Computed values

Formula & Space group & Case & Theory & Remark & top zone-centre optical mode [1/cm] & measured \\
\hline
BeZn$_{3}$Se$_{2}$STe & #8 & - & HSE06 & without LO-TO splitting & 477 & - \\
2H-tantalum disulfide & - & - & BEEF-vdW & without LO-TO splitting & 386 & highest zone-centre phonon 400 cm⁻¹ (2H, Raman spectroscopy) \\
Sn2Ge5Si & P3m1 & -3% uniaxial strain along [0001] & PBEsol & without LO-TO splitting & 384 & - \\
Cs$_{3}$KAu$_{2}$AsP & #6 & - & r2SCAN & without LO-TO splitting & 290 & - \\
Ga$_{2}$AlAsSb$_{2}$ & #156 & uniaxial strain ∥ [0001]: +2.25% & LDA & without LO-TO splitting & 326 & - \\
γ-tungsten trioxide & - & - & B3LYP & without LO-TO splitting & 1089 & - \\
PbHg$_{3}$S$_{4}$ & #121 & - & HSE06 & without LO-TO splitting & 275 & - \\
Ag$_{2}$ZnSn & #119 & - & PBEsol & without LO-TO splitting & 148 & - \\